Calculated properties

Formula; Space group; Case; Theory; Remark; Calculated smallest direct gap [eV]; observed
W2Mo2S3Te5; Pm; +0.75% uniaxial strain along [100]; HSE06@PBE; -; 1.312; -
LiAlSbNbO6; Pm; -; HSE06@PBE; -; 4.607; -
Ge2SnTiO6; P4/mmm; -; PBE0; -; 3.716; -
AlBN2; P3m1; -; GW (G0W0@PBE); -; 6.330; -
HgRb2F4; I4/mmm; under an applied pressure of 0.5 GPa; HSE06@PBE; -; 5.311; -
ordered SnSr0.5Ca0.5Ti2O6; I4/mmm; -; hybrid DFT (HSE06); -; 2.553; -
In3Sc4N7; C2/m; -; hybrid DFT (HSE06); -; 1.986; -
ordered MgSn0.5Ge0.5N2; Pc; (001) in-plane biaxial strain of -1%; DFT (PBEsol); -; 1.824; -
ordered Ga0.875Al0.125P0.375As0.625; Pm; -; HSE06@PBE; -; 1.831; -
bixbyite diindium trioxide; -; -; HSE06@PBE; -; 2.284; optical gap 3.75 eV (cubic bixbyite)
GaBNP; P-6m2; under uniaxial strain of +0.8% in the [11-20] direction; HSE06@PBE; -; 0.861; -
HfPtSn; F-43m; -; GW (G0W0@PBEsol); -; 2.466; -
Tl3NbSe4; I-43m; -; HSEsol; -; 2.828; -
ordered InP0.6As0.4; R3m; under an applied pressure of 6 GPa; DFT (PBEsol); -; 0.466; InP0.6As0.4 (alloy, F-43m): band gap 0.93 eV (film, 4 K, photoluminescence)
stannite HgCu2SiTe4; I-42m; -; AM05; doubtful: the gap is so narrow that the bands may be crossed or inverted; 0.100; -
HfSnSi2O8; P2; +2% biaxial strain in the (010) plane, other dimensions held; PBE0@PBE; -; 5.496; -
cadmium monosulfide; P63mc; -; WC; -; 0.996; CdS (sphalerite, F-43m): band gap 2.42 eV (298 K)
Ti2ScKO6; Pmm2; -; hybrid DFT (HSE06); -; 4.847; -
ordered In0.5Ga1.5O3; R3; (0001) in-plane biaxial strain of +2%; HSE06@PBE; -; 3.871; In0.5Ga1.5O3 (alloy, monoclinic beta-Ga2O3 type (dominant), C2/m): band gap 4.55 eV (film)
TiO2; P3221; -; HSE03; -; 4.739; TiO2 (anatase, I41/amd): smallest direct gap 3.98 eV (experiment quoted from earlier work)
TiAl2BaO6; P4/mmm; -; hybrid DFT (HSE06); -; 1.726; -
LaY4N5; R-3m; -1% biaxial strain in the (0001) plane; DFT (PBE); -; 0.385; -
GaBP2; R3m; -; PBE+D3; -; 1.158; -
orthorhombic dibismuth triselenide; Pnma; -; DFT-LDA; -; 0.803; Bi2Se3 (R-3m): band gap 0.3 eV (298 K)
AlGaO3; R3; -; DFT (PBEsol); -; 4.041; AlGaO3 (alloy, R-3c): band gap 6.45 eV (film, XPS energy-loss onset)
high quartz (silicon(IV) oxide); -; (10-10) in-plane biaxial strain of -1.2%; HSE06@PBE; -; 7.603; unstrained SiO2 (P42/mnm): optical gap 8.75 eV (single crystal, 290 K, optical absorption threshold)
Mg2ZnO3; C2/m; -2% biaxial strain in the (001) plane; DFT (PBEsol); -; 3.019; -
BaLiB3S6; Cc; (001) in-plane biaxial strain of +2%; HSE06@PBE; -; 4.014; -
SnTiSr2O6; P4/mmm; lattice fixed to that of Ba2TiSnO6; PBE+U; -; 2.420; -
barium difluoride; Pnma; lattice fixed to that of PbF2; HSE06@PBE; -; 9.367; unstrained BaF2 (fluorite, Fm-3m): smallest direct gap 11.0 eV (single crystal, Γ15-Γ1 interband transition, above exciton peak, reflection spectra)
Zn2MgS3; P3m1; -; HSE06@PBE; -; 3.543; -
SnSi; F-43m; -3% biaxial strain in the (111) plane; GW (G0W0@PBE); -; 1.274; -